Simulation summary

When the hexagonal O₃SnSr(101̄0) surface in P6₃/mmc, no. 194 is calculated with HSE06, as a correction to r2SCAN, the electron affinity χ calculated with HSE06 is 3.52 eV and the ionisation energy calculated with HSE06 is 6.42 eV. Experiment gives O3SnSr (Pnma) an ionisation energy of 8.024 eV (film, 11 nm, in situ UPS). We ran DFT-r2SCAN on triclinic Ba₅Ir₄O₁₈Sn in P1, no. 1 (remark: the magnetic order is undecided) and found that its site magnetic moment (max.) is 0.97 Bohr magnetons, its μ_0M_s is 0.10 T and its ferromagnetic stabilization energy relative to the lowest competing magnetic order is -33 meV per magnetic atom. When a Coᵢ center in monoclinic Hf₅N₅Zr in C2/m, no. 12 is calculated with DFT-r2SCAN, the single-atom cobalt binding energy in the host is -1.82 eV, the volume occupied by a single inserted Co atom is 11.1 Å^3 and the difference in total cell magnetic moment (with minus without one interstitial Co atom) is 0.00 Bohr magnetons. When trigonal Ni₂Si₂Zn in P3̄m1, no. 164 is calculated with DFT-r2SCAN, the atomic volume is 12.5 A^3/atom. We ran DFT-r2SCAN on the hexagonal Al₃CuSc₃Si₂(112̄1) surface in P6̄2m, no. 189 and found that its surface energy per unit area is 1.37 J m⁻². When a neutral Te vacancy in Mg3HgTe4 in P-43m is calculated with r2SCANh, the total magnetic moment change ΔM upon vacancy formation is 0.00 Bohr magnetons. When the (20-21) surface of Ti2SnN in P63/mmc is calculated with DFT-r2SCAN, the surface energy per unit area is 1.37 J m⁻². When monoclinic In₃₁S₃₂Te₁₆W in Cm, no. 8 is calculated with r2SCAN+rVV10, the modulus of rigidity is 13 GPa and the elastic modulus is 32 GPa.